We ran r2SCAN on IrO4Sr (C2/c) and found that its mean atomic volume is 15.1 Å3/atom.
We ran HSE06 on Al8As7Sb (F-43m) and found that its mean atomic volume is 23.7 Å3/atom.
We ran r2SCAN on FeLa2Si2Tc (P-4m2) and found that its mean atomic volume is 21.2 Å3/atom.
When As4Ga4HgS (I-4) is calculated with r²SCAN+rVV10, the mean atomic volume is 23.0 Å3/atom.
We ran HSE06+D3 on La3Ga5O12 (Ia-3d) and found that its mean atomic volume is 12.4 Å3/atom.
We ran r2SCAN on Pt4Rh4V (I4/mmm) and found that its mean atomic volume is 14.3 Å3/atom.
When N3Sc2Zr (Immm) is calculated with PBEsol, the mean atomic volume is 11.3 Å3/atom.
When Ge2Mg6Si (Immm) is calculated with r2SCAN, the mean atomic volume is 21.4 Å3/atom.
When Ba2O3Pb (P-1) is calculated with HSE06, the mean atomic volume is 22.8 Å3/atom.
We ran HSE06 on ZnInPS (R3m) and found that its mean atomic volume is 23.1 Å3/atom.
We ran r2SCAN on CoNiPt2 (P4/mmm) and found that its mean atomic volume is 13.3 Å3/atom.
We ran r2SCAN on antiperovskite La3InN (Pm-3m) and found that its mean atomic volume is 27.2 Å3/atom. When La3InN (Pm-3m) is measured, the volume is 26.96 Å³/atom (diffraction).
We ran r2SCAN on SnTe2 (P-3m1) and found that its mean atomic volume is 34.4 Å3/atom.
We ran r2SCAN on Al2Fe5Ga (I4/mmm) (nonmagnetic calculation) and found that its mean atomic volume is 11.1 Å3/atom.
When CuMg14O16Zn (Cmmm) is calculated with r²SCAN+U, the mean atomic volume is 9.3 Å3/atom.
When Ag2MgSe3SiTe (Cm) is calculated with r2SCAN, the mean atomic volume is 26.6 Å3/atom.